First-principles data

According to PBE, B2 Ba1 F2 O3 (P21) has a volume of 11.3 Å³ per atom.

According to HSEsol, Al1 K1 Te2 (I-4m2) has a volume of 32.2 Å³ per atom.

At the r²SCAN level, LiAsO2 (lithium metaarsenite) (C2/c) shows a volume of 13.2 Å³ per atom.

At the r²SCAN level, Ge1 Mn1 Ni1 Rh1 (F-43m) shows a volume of 13.0 Å³ per atom.

In experiments on Cs3 F7 Mn1 (P4/mbm), the volume is 19.84 Å³/atom (diffraction). According to r²SCAN+U, Cs3 F7 Mn1 (P4/mbm) has a volume of 19.7 Å³ per atom.

At the r²SCAN level, Ba2 O7 Sr1 Zr2 (Cmc21) shows a volume of 15.7 Å³ per atom.

At the r²SCAN+U level, Au1 Cl5 Mn1 (I4) shows a volume of 36.9 Å³ per atom.

At the r²SCAN level, Ba1 Bi2 Mn2 (I4/mmm) shows a volume of 30.0 Å³ per atom.

When Na1 Sb3 Zn4 (P63/mmc) is measured, the volume is 24.94 Å³/atom (295 K, diffraction). According to r²SCAN, Na1 Sb3 Zn4 (R-3m) has a volume of 24.6 Å³ per atom.

At the r²SCAN+rVV10 level, EuHfO3 (Pm-3m) shows a volume of 13.8 Å³ per atom.

According to r²SCAN, B2 C1 Ti2 Zr1 (Cmmm) has a volume of 11.6 Å³ per atom.

At the r²SCAN level, Li1 Mn1 O2 Rb1 (P3m1) shows a volume of 14.1 Å³ per atom.